Formula	Space group	Case	Functional	Remark	Result	measured
Ca2CrN3	P-1	-	GGA-PBEsol	-	theoretical lowest direct bandgap 0.818 eV	-
NbS2	Pa-3	-	PET-OMAD-S (machine-learned potential)	doubtful: it includes the strain energy of another functional's geometry	formation enthalpy -0.7 eV atom⁻¹	NbS2 (phase not stated): formation enthalpy -356 kJ/mol (298.15 K)
Ga2Te5	Cmc21	+1.6% uniaxial strain along [100], other dimensions held	r2SCANh	-	theoretical band gap E$_g$ 1.3 eV	Ga2Te5 (I4/m): smallest direct gap 1.36 eV (film, optical absorption corrected for scattering)
Bi$_2$GaIn	P3m1	-	MACE-MPA-0 (machine-learned potential)	-	C$_{44}$ 10.40 GPa; Poisson's ratio (Voigt–Reuss–Hill average) 0.347; longitudinal wave velocity of the polycrystalline aggregate 2.665 km s⁻¹; polycrystalline shear wave velocity 1.289 km s⁻¹; θ$_D$ from elastic constants 130.7 K	-
In$_4$HgSb$_4$Se	R3m	-	SOGGA	-	mean atomic volume 33 Å³ per atom	-
SnSc$_4$AsTe$_2$	P2/m	-	GGA-PBEsol	-	mean atomic volume 23 Å³ per atom	-
Al$_3$CoW$_2$	R-3m	+1.5% biaxial strain in the (0001) plane	EAM (force field)	doubtful: it relaxed to a cell whose proportions differ from the given one's by over 8%	mean atomic volume 16 Å³ per atom	-
Ga$_3$AgZr$_2$	R-3m	-	PET-OMat-S (machine-learned potential)	-	bulk modulus 108 GPa	-
C$_5$H$_4$N$_2$O$_2$	P2$_1$/m	-	r2SCAN+D3(BJ)	-	length of lattice vector a 5.935 angstrom; c lattice constant 7.423 angstrom; density 1.667 g/cc; mean nearest-neighbor separation 1.155 angstrom; conventional unit cell angle β 111.4 degrees; minimum distance from C to its nearest neighbors 1.079 angstrom	a = 6.008, b = 6.352, c = 7.483 Å (single crystal, 293 K, single-crystal X-ray diffraction, on the paper's own axes)
Sn$_2$PbSe$_3$	Immm	-	optPBE-vdW	-	formation enthalpy -0.5 eV atom⁻¹	-
C38-type AlMnGe	-	+0.5% uniaxial strain along [100]	GGA-PBEsol	-	mean atomic volume 14 Å³ per atom	unstrained AlMnGe (P4/nmm): volume 15.15 Å³/atom (diffraction)
VWCN	P3m1	+1.6% uniaxial strain along [1-100], other dimensions held	r²SCAN	-	density of states within about 0.2 eV of the Fermi energy 0.548 states/eV per atom; strain-induced change in total energy 4.201 meV atom⁻¹; longitudinal stress in uniaxial tension (+) or compression (−) 8.356 GPa	-